DFT (r2SCAN) predicts that Nd2BiO (space group P4/nmm) has an elongation of the equilibrium crystal habit of 1, a flatness of the Wulff polyhedron of 1.279, a fraction of the Wulff shape covered by the predominant {hkl} family of 34 %, a ⟨γ⟩_Wulff of 0.78 J/m2, an energy of formation for a particle 5 nanometres in size of -1.967 eV per atom and a sphericity (Wulff construction) of 0.91. r2SCAN+rVV10 predicts that InNb₃O₉ (space group No. 11) has a crystallographic density Dx of 5.77 g cm⁻³, a ΔE vs. competing phases of 62 meV per atom and an atomization energy per atom of 6.44 eV per atom. hybrid DFT (HSE06) gives K₃SbSe₄ (potassium tetraselenoantimonate) (space group No. 161) a computed Eg^dir of 2.39 eV. r2SCAN+rVV10 predicts that sulvanite-type copper niobium sulfide has a Debye average elastic wave velocity (vm) of 2.87 km/s, a highest acoustic velocity v_max over all propagation directions of 5.03 km/s, a min. single-crystal sound speed (all directions) of 2.25 km/s, a characteristic acoustic impedance of the polycrystalline material of 19.1 MRayl and an amorphous limit of the lattice thermal conductivity at 300 K from the Cahill model of 0.68 W m⁻¹ K⁻¹. NEVPT2 predicts that zincblende cadmium telluride has a ligand-field excitation energy to the ⁴T_1(F) state of cobalt(II) of 0.569 eV and an E(⁴T_1(P)) of Co²⁺ of 2.19 eV. r2SCAN+rVV10 predicts that the (331) surface of MgCd7Te8 (space group F-43m) has a surface energy of 0.48 J/m2. DFT (r2SCAN) gives hexagonal Y2O2S (space group P-3m1) a G-modulus of 71 GPa and a Young's modulus E of 179 GPa. DFT (r2SCAN) predicts that Al₂CrTi₃ (space group No. 65) has a V/N of 15.2 Å^3/atom. DFT (r2SCAN) predicts that V64RhAl31C32 (space group P-6m2) has an enthalpy of formation of -0.59 eV per atom. DFT (r2SCAN) predicts that MgNbPt₂ (space group No. 123) has an elongation of the equilibrium crystal habit of 1, a flatness of the Wulff polyhedron of 1.15, a ⟨γ⟩_Wulff of 1.895 J/m2, an energy of formation for a particle 5 nanometres in size of -0.570 eV per atom and a sphericity (Wulff construction) of 0.94. DFT (r2SCAN) predicts that Cd₂SiO₄ (cadmium orthosilicate) (space group No. 70) (non-spin-polarized) has a V/N of 12.5 Å^3/atom. DFT (r2SCAN) predicts that AsSiTe₂Ti₂ (space group No. 115) has a G-modulus of 28 GPa and a Young's modulus E of 68 GPa. DFT (r2SCAN) predicts that the Co₂Ni₃Th(131) surface (space group No. 65) has a surface energy of 2.04 J/m2. r2SCAN+U predicts that double perovskite Ca₂FeO₆W (space group No. 14) has a G-modulus of 65 GPa and a Young's modulus E of 171 GPa. DFT (r2SCAN) gives In₅Mg₇ (space group No. 12) a V/N of 23.1 Å^3/atom. DFT (r2SCAN) gives O₆Si₂Sn (space group No. 15) a magnetization M of 0.00 μ_B/atom. r2SCAN+rVV10 gives AgB₄C₁₆N₁₆Zn (space group No. 12) a V/N of 15.3 Å^3/atom. DFT (r2SCAN) gives Al₄Au₄La₃ (space group No. 71) a V/N of 23.0 Å^3/atom. r2SCAN+rVV10 gives MoF3 (space group R-3c) a crystallographic density Dx of 4.72 g cm⁻³, a ΔE vs. competing phases of -116 meV per atom and an atomization energy per atom of 4.77 eV per atom. In experiments on it, the density is 4.64 g/cm³ (VF3 type, rhombohedral, powder, directly observed density, not X-ray). DFT (r2SCAN) predicts that the MnRu₃Ti₄(110) surface (space group No. 123) has a workfunction of 4.51 eV. DFT (r2SCAN) gives the (101) surface of Ti3CSb (space group Imma) (remark: on the Ti3C2 side of (101), next to Ti) an activation barrier Ea for H₂(ads) dissociation calculated with the r2SCAN functional of 0.04 eV, a r2SCAN transition-state energy for H₂ dissociation of -0.40 eV and a H₂ dissociated-state energy with the fragments next to each other (r2SCAN meta-GGA) of -2.38 eV. DFT (r2SCAN) predicts that the Co₃GaNb₂(112̄3) surface (space group No. 194) has a surface energy of 2.58 J/m2. r2SCAN+D4 gives SiSe2 (space group P21/c) a crystallographic density Dx of 3.83 g cm⁻³ and a ΔE vs. competing phases of -288 meV per atom. Experimentally, SiSe2 (phase not stated) has a density of 3.665 g/cm³. DFT (r2SCAN) gives Ca₁₂In₄₈Pd₆Zn (space group No. 65) (non-spin-polarized) an enthalpy of formation of -0.42 eV per atom. r2SCAN+rVV10 gives the Cd₃Te₄Zn(110) surface (space group No. 121) a surface energy of 0.39 J/m2. DFT (r2SCAN) gives the PdSn(101) surface (space group No. 62) (remark: on (101), next to Pd) an activation barrier Ea for dissociative adsorption of H₂(g) calculated with the r2SCAN functional of 0.49 eV and a r2SCAN transition-state energy for H₂ dissociation of 0.49 eV. DFT (r2SCAN) gives the (031) surface of Tc3Fe13 (space group Amm2) a surface energy of 2.75 J/m2. r2SCANh predicts that Ca₈In₁₅O₃₂Sb (space group No. 166) has a magnetization M of 0.00 μ_B/atom. hybrid DFT (HSE06) gives In₄Se₄Sn (space group No. 205) a computed Eg^dir of 1.72 eV and a computed Eg (with SOC) of 1.57 eV. In the lab, it shows a band gap of 1.6 eV (powder, diffuse reflectance UV-visible spectroscopy). DFT (r2SCAN) predicts that Co₂Ni₁₅Sc₂ (space group No. 166) has a spin polarization of the current (negative for minority spin) of 59 %, a lowest plasma frequency ωp along any direction of 3.29 eV, a plasma frequency maximized over polarization directions of 3.41 eV, a ρλ figure of merit of 14.4 10⁻¹⁶ Ω m², a ρλ figure of merit along the optimum axis of 13.5 10⁻¹⁶ Ω m² and a resistivity–mean free path product along the least favorable axis of 14.8 10⁻¹⁶ Ω m². r2SCAN+rVV10 gives the (10-12) surface of Pr5AgSn3 (space group P63/mcm) a workfunction of 3.38 eV. DFT (r2SCAN) gives O₄Y₂ (space group No. 12) an electron effective mass for density of states calculations of 2.16 m_e, a m*_DOS,h of 4.76 m_e, a smallest splitting between the lowest and next conduction bands near the conduction band minimum of 0.52 eV, a lightest principal electron mass of 0.68 m_e, a heaviest principal electron mass of 8.96 m_e and a magnitude of the exchange splitting of the conduction band edge of 0.00 eV.